Calculated properties

K2TaSBr5 (I4mm) / PET-OMat-S+D3(BJ) (machine-learned potential) (remark: without LO-TO splitting) / top optical phonon: 468 cm⁻¹
Al1 As2 Ga2 P1 (I-4m2) / DFT (r2SCAN) (remark: without LO-TO splitting) / top optical phonon: 396 cm⁻¹
Al1 Ir1 Ru1 Ta1 (Pmmm) / DFT (PBEsol) (remark: without LO-TO splitting) / top optical phonon: 315 cm⁻¹
wurtzite aluminium arsenide / DFT (r2SCAN) (remark: without LO-TO splitting) / top optical phonon: 365 cm⁻¹ [measured: AlAs (zinc blende, F-43m): highest zone-centre phonon = 363 cm⁻¹ (Raman)]
ilmenite-type lithium metaniobate / DFT (PBEsol) (remark: without LO-TO splitting) / top optical phonon: 774 cm⁻¹ [measured: highest zone-centre phonon = 738 cm⁻¹ (powder, Raman scattering)]
Ni1 Si1 Y1 (P63/mmc) / PET-OMat-S (machine-learned potential) (remark: without LO-TO splitting) / top optical phonon: 356 cm⁻¹
Al4P3As (P-4m2), +1% biaxial strain in the (001) plane / MACE-MPA-0 (machine-learned potential) (remark: without LO-TO splitting) / top optical phonon: 442 cm⁻¹
β-Ge3N4 (P63/m) / r2SCAN+D3(BJ)-ATM (remark: without LO-TO splitting) / top optical phonon: 923 cm⁻¹ [measured: Ge3N4 (Fd-3m): highest zone-centre phonon = 856 cm⁻¹ (powder, Raman spectroscopy)]
Al1 La2 Lu1 O6 (P21/c) / DFT (PBEsol) (remark: without LO-TO splitting) / top optical phonon: 676 cm⁻¹
ordered WAl0.5Ga0.5S4 (Cm), +2.25% shear strain between [010] and [100] / DFT (PBEsol) (remark: without LO-TO splitting) / top optical phonon: 436 cm⁻¹
Al3 Pt2 (I4/mmm), on the lattice of Ru2Al3 / DFT (PBEsol) (remark: without LO-TO splitting) / top optical phonon: 389 cm⁻¹
Al4 Cu1 Ni1 Rh6 (I4/mmm), -1.5% biaxial strain in the (100) plane / DFT (PBEsol) (remark: without LO-TO splitting) / top optical phonon: 386 cm⁻¹
C1 Ga1 V2 (P63/mmc) / PET-OMat-S (machine-learned potential) (remark: without LO-TO splitting) / top optical phonon: 685 cm⁻¹
Au1 Ge1 Rh2 (P4/mmm) / DFT (PBEsol) (remark: without LO-TO splitting) / top optical phonon: 242 cm⁻¹
Al4N3P (Pmm2) / PET-MAD-S 1.6 (machine-learned potential) (remark: without LO-TO splitting) / top optical phonon: 692 cm⁻¹
Au3 La1 Lu1 Sc1 (I4/mmm) / MACE-MPA-0 (machine-learned potential) (remark: without LO-TO splitting) / top optical phonon: 168 cm⁻¹
Co2 Pd1 Pt1 Si2 (P4mm), +1.5% uniaxial strain along [110] / DFT (PBEsol) (remark: without LO-TO splitting) / top optical phonon: 434 cm⁻¹
ordered Sn0.125Ge0.625Si0.25 (Pmm2) / PET-OMat-S (machine-learned potential) (remark: without LO-TO splitting) / top optical phonon: 375 cm⁻¹
As1 In3 S2 (Immm), on the lattice of Sc3AsS2 / DFT (PBEsol) (remark: without LO-TO splitting) / top optical phonon: 306 cm⁻¹
MgPbHg2S4 (Cm) / DFT (PBEsol) (remark: without LO-TO splitting) / top optical phonon: 362 cm⁻¹
Mo1 Se1 Te3 Ti1 (P3m1) / rVV10 (remark: without LO-TO splitting) / top optical phonon: 278 cm⁻¹
ordered In0.25Al0.75P0.75Sb0.25 (P3m1) / DFT (r2SCAN) (remark: without LO-TO splitting) / top optical phonon: 451 cm⁻¹
Cu1 In1 Sn1 (F-43m) / PET-OMAD-S (machine-learned potential) (remark: without LO-TO splitting) / top optical phonon: 143 cm⁻¹
N2 O2 S3 (C2/c), at 4 GPa / HSE06+D3(BJ) (remark: without LO-TO splitting) / top optical phonon: 1267 cm⁻¹
hydrogen iodide (Cmc21), at 1 GPa / rVV10 (remark: without LO-TO splitting) / top optical phonon: 1861 cm⁻¹
Pb5SSe3Te (I4mm) / PET-OMat-S (machine-learned potential) (remark: without LO-TO splitting) / top optical phonon: 188 cm⁻¹
anti-ReO3 cuprous nitride, +3% uniaxial strain along [111] / DFT (PBEsol) (remark: without LO-TO splitting) / top optical phonon: 685 cm⁻¹ [measured: Cu3N (cubic anti-ReO3, Pm-3m): highest zone-centre phonon = 629.1 cm⁻¹ (film, FTIR reflectivity and transmissivity)]
LaIn2BiTe4 (P2/m), +1.2% biaxial strain in the (001) plane / DFT (PBEsol) (remark: without LO-TO splitting) / top optical phonon: 133 cm⁻¹
La2Rh6BC (Fm-3m), on the lattice of Sm2Rh6BC / DFT (PBEsol) (remark: without LO-TO splitting) / top optical phonon: 625 cm⁻¹
Ga (R-3m), at 2 GPa / hybrid DFT (HSE06) (remark: without LO-TO splitting) / top optical phonon: 297 cm⁻¹ [measured: Ga (Cmce) at ambient pressure: highest zone-centre phonon = 246 cm⁻¹ (Raman scattering)]
Mg2SiO4 (P-3m1), -2.4% uniaxial strain along [1-100] / DFT (r2SCAN) (remark: without LO-TO splitting) / top optical phonon: 985 cm⁻¹ [measured: unstrained Mg2SiO4 (Fd-3m): highest zone-centre phonon = 834 cm⁻¹ (Raman)]
stannite AZTS, +0.5% biaxial strain in the (001) plane / DFT (PBEsol) (remark: without LO-TO splitting) / top optical phonon: 327 cm⁻¹